Calculated properties

DFT (PBEsol) gives AlB₆N₄As₃ (Cm, No. 8) a formation energy per atom of -0.3 eV per atom.
PW91 predicts that AlBP₂ (R3m, No. 160) has a calculated band gap E_g of 0.7 eV.
DFT (PBE) gives InGaO₃ (Cm, No. 8) a frequency of the lowest Γ-point optical mode (negative values denote imaginary frequencies) of 44.90 cm⁻¹.
In experiments on AgZn (phase not stated), the band gap is 0 eV (metallic, no gap). rVV10 gives β′-AgZn (Pm-3m) a calculated band gap E_g of 0.0 eV.
PET-MAD-S 1.6 (machine-learned potential) predicts that BiGaN₂ (R3̄m, No. 166) has a c44 of 69.23 GPa, a ν_H of 0.373, a polycrystalline longitudinal sound velocity of 4.987 km s⁻¹, an isotropic aggregate V_S of 2.243 km s⁻¹ and a Θ_D (elastic) of 322.2 K.
PBE+D3(BJ) gives Ag4FCl3 (P4/mmm) (+0.5% biaxial strain in the (110) plane) a harmonic average of the effective mass of holes over crystal directions of 0.674 m₀.
PET-OMAD-S (machine-learned potential) gives In₃P₂Sb (F222, No. 22) a volume of 28 Å³/atom.
DFT (PBEsol) gives GaAlB2N4 (P3m1) (-1.5% biaxial strain in the (0001) plane) a unit-cell parameter a of 2.813 angstrom, a c-axis lattice parameter of 19.03 angstrom, a crystal density of 4.441 g/cm^3, an average nearest-neighbor distance of 1.668 angstrom, a shortest center-to-vertex distance in the B coordination polyhedron of 1.510 angstrom and a d_max from B to its first coordination shell of 1.710 angstrom.
PET-OMat-S (machine-learned potential) predicts that HfZr2N3 (P21/m) has a volume of 12 Å³/atom.
MACE-MPA-0+D3(BJ) (machine-learned potential) predicts that ordered Ta₁.₅Nb₀.₅O₅ (Pm, No. 6) (+1.5% [100]/[001] shear strain) has an elastic strain energy of 1.332 meV/atom and a shear stress of 0.739 GPa.
DFT (PBE) gives α-zirconium (P6₃/mmc, No. 194) (+3% equibiaxial strain in (101̄0), other strain components zero) an average nearest-neighbor distance of 3.258 angstrom, a shortest center-to-vertex distance in the Zr coordination polyhedron of 3.258 angstrom and a d_max from Zr to its first coordination shell of 3.330 angstrom.
r2SCAN meta-GGA predicts that TiNb2CN2 (P3m1) (+1.2% uniaxial strain along [11-20]) has a density of states within about 0.2 eV of the Fermi energy of 0.452 states/eV per atom, an elastic strain energy of 1.381 meV/atom and a σ_uniaxial (tensile > 0) of 3.770 GPa.
DFT (PBEsol) gives Si5CGe4 (R3m) (+3% uniaxial strain along [1-100]) a density of states within about 0.2 eV of the Fermi energy of 0.078 states/eV per atom, an elastic strain energy of 6.083 meV/atom and a σ_uniaxial (tensile > 0) of 3.314 GPa.
r2SCAN meta-GGA gives Cu₂ScAlO₄ (C2/m, No. 12) (under uniaxial strain of +0.5% in the [010] direction) a volume of 11 Å³/atom.
rev-vdW-DF2 gives BaSn₃O₄ (Cm, No. 8) (external pressure of 2 GPa) a unit-cell parameter a of 5.166 angstrom, a b-axis lattice constant of 4.836 angstrom, a c-axis lattice parameter of 11.34 angstrom, a crystal density of 6.537 g/cm^3, an average nearest-neighbor distance of 2.191 angstrom and a mean Ba-site bond distance (CN = 4) of 2.582 angstrom.
optB88-vdW gives CdSn₂GeO₄ (Cm, No. 8) (external pressure of 3 GPa) a volume of 16 Å³/atom.
Experiment gives PdTe2 (P-3m1) a = 4.03, c = 5.12 Å (CdI2 type (C6)) and a density of 8.3 g/cm³ (Cd(OH)2 (C6) type, single crystal, X-ray density). DFT (PBEsol) predicts that palladium ditelluride (PdTe₂) (P3̄m1, No. 164) has a unit-cell parameter a of 4.040 angstrom, a c-axis lattice parameter of 5.064 angstrom, a crystal density of 8.389 g/cm^3, an average nearest-neighbor distance of 2.697 angstrom, a shortest center-to-vertex distance in the Te coordination polyhedron of 2.697 angstrom and a d_max from Te to its first coordination shell of 2.697 angstrom.
DFT (PBE) gives MgCu₂ Laves phase (external pressure of 15 GPa) a density of states within about 0.2 eV of the Fermi energy of 0.408 states/eV per atom.
PBE+U predicts that Lu2MoN2O2 (P-6m2) (at 2.5 GPa) has a net magnetic moment μ of 0.1 Bohr magnetons per atom.
In experiments on RbMnF4 (P21/c), a = 6.05 Å (293 K, X-ray diffraction, on the paper's own axes). PBE+U predicts that RbMnF4 (P21/c) has a unit-cell parameter a of 6.167 angstrom, a b-axis lattice constant of 7.962 angstrom, a c-axis lattice parameter of 7.985 angstrom and a lattice angle β of the conventional cell of 91.00 degrees.
SevenNet-l3i5 (machine-learned potential) predicts that MgCdZnO3 (P-3m1) (+2% biaxial strain in the (11-20) plane) has an elastic strain energy of 6.593 meV/atom and an average in-plane normal stress (+ tensile, − compressive) of 4.654 GPa.
HSE06@PBE gives SnGe₂O₆ (C2, No. 5) (+2.4% equibiaxial strain in (001), other strain components zero) a calculated band gap E_g of 4.4 eV.
In the lab, unstrained SiO2 (Fd-3m) shows a volume of 15.04 Å³/atom (diffraction). PET-OMAD-S+D3(BJ) (machine-learned potential) gives silicon dioxide (SiO₂) (Fd3̄m, No. 227) ((111) biaxial strain, ε = +0.5%) a volume of 17 Å³/atom.
DFT (PBEsol) gives ordered Hf₀.₂₅Ti₀.₇₅N (C2/m, No. 12) ((100) biaxial strain, ε = -1.2%) a volume of 10 Å³/atom.